CsMn2P2 in I4/mmm, spins alternating (001) planes by LDA => magnetic moment per atom 0.00 μB/atom
VMn4CdO8 in C2 by r²SCAN => magnetic moment per atom 0.00 μB/atom
Na3Cr3GeO8 in P2/m, +2% uniaxial strain along [010] by PBEsol => magnetic moment per atom 0.20 μB/atom
B1 cerium monoantimonide, -1% biaxial strain in the (001) plane by PBEsol => magnetic moment per atom 0.36 μB/atom; vs lab value: unstrained CeSb (field-aligned paramagnetic phase above the 1/3 plateau, Fm-3m): saturation moment per atom = 1 μB (single crystal, SQUID magnetometry)
Fe4SnGe7 in Amm2, +1% biaxial strain in the (100) plane by PBE => magnetic moment per atom 0.40 μB/atom
Li2Ni2TeO6 in C2/m by r²SCAN => magnetic moment per atom 0.00 μB/atom
B20 manganese silicide, -2.4% biaxial strain in the (001) plane, other dimensions held by PBEsol => magnetic moment per atom 0.39 μB/atom; vs lab value: unstrained MnSi (B20, P213): saturation moment per atom = 0.2 μB (spontaneous moment per Mn; helimagnetic in zero field)
chromic bromide (CrBr3) in R-3, -1.5% biaxial strain in the (0001) plane, other dimensions held by r2SCAN+rVV10 => magnetic moment per atom 0.75 μB/atom; vs lab value: unstrained CrBr3 (R-3): saturation moment per atom = 0.75 μB
Ba4AlFeNb2O12 in Amm2, +4.5% uniaxial strain along [010] by vdW-DF-cx => magnetic moment per atom 0.25 μB/atom
LiMnOF3 in P2_1 by PBE+U => magnetic moment per atom 0.50 μB/atom
VSnS4 in P3m1, +1% biaxial strain in the (0001) plane by PBE+D3(BJ) => magnetic moment per atom 0.17 μB/atom
LiCa3VO6 in R-3c by r²SCAN => magnetic moment per atom 0.00 μB/atom
MnFeGe2 in P2_1, +0.8% uniaxial strain along [100] by r²SCAN => magnetic moment per atom 1.08 μB/atom
Fe2Co2N in P4/mmm by LAK => magnetic moment per atom 1.82 μB/atom
CuAl2-type chromium diantimonide, spins ferromagnetic by PBE => magnetic moment per atom 0.69 μB/atom; vs lab value: CrSb2 (I4/mcm): saturation moment per atom = 0.4 μB (saturation moment)
MnSe2O6 in P21/c by r²SCAN => magnetic moment per atom 0.33 μB/atom
anti-ThCr2Si2-type Er2BiO2 in I4/mmm, at 12 GPa by rSCAN => magnetic moment per atom 1.17 μB/atom
CaFeCO2 in P4/mmm, on the lattice of SrFeCO2 by PBE => magnetic moment per atom 0.35 μB/atom
MnZnGeO4 in Pnma by r²SCAN => magnetic moment per atom 0.00 μB/atom
NbMnCoTl in F-43m by HSE06 (remark: not the ground state) => magnetic moment per atom 1.04 μB/atom
NbMn in Cmmm by PBEsol => magnetic moment per atom 0.27 μB/atom
sodium chromium oxide (NaCrO2) in C2/m, at 4 GPa by RPBE => magnetic moment per atom 0.00 μB/atom
MnFeIrNi5 in Pmm2 by BLYP => magnetic moment per atom 1.05 μB/atom
Fe2CoNi2 in R-3m, +1.5% biaxial strain in the (0001) plane, other dimensions held by PBEsol => magnetic moment per atom 1.60 μB/atom
Sr2RuFeO6 in Fm-3m by PBEsol => magnetic moment per atom 0.60 μB/atom
Au3Fe in C2/m by PBEsol => magnetic moment per atom 0.76 μB/atom; vs lab value: Au3Fe (alloy, Fm-3m): saturation moment per atom = 0.725 μB
Fe2OF3 in Amm2 by r²SCAN (remark: doubtful) => magnetic moment per atom 1.50 μB/atom
VSnS2Se2 in P3m1 by PBE+D3(BJ) => magnetic moment per atom 0.17 μB/atom
TiCr6Ge6 in P6/mmm by PBE => magnetic moment per atom 0.00 μB/atom
MnPdTe2 in P-3m1, -1% uniaxial strain along [0001] by LDA => magnetic moment per atom 0.87 μB/atom
FeCoNi in Imm2, +3% biaxial strain in the (001) plane by LDA => magnetic moment per atom 1.62 μB/atom; vs lab value: unstrained Fe0.3333Co0.3333Ni0.3333 (alloy, Fm-3m): saturation moment per atom = 1.7 μB (5 K, SQUID magnetometry)
Fe6GaSn in P-6m2, spins ferromagnetic by LDA => magnetic moment per atom 1.60 μB/atom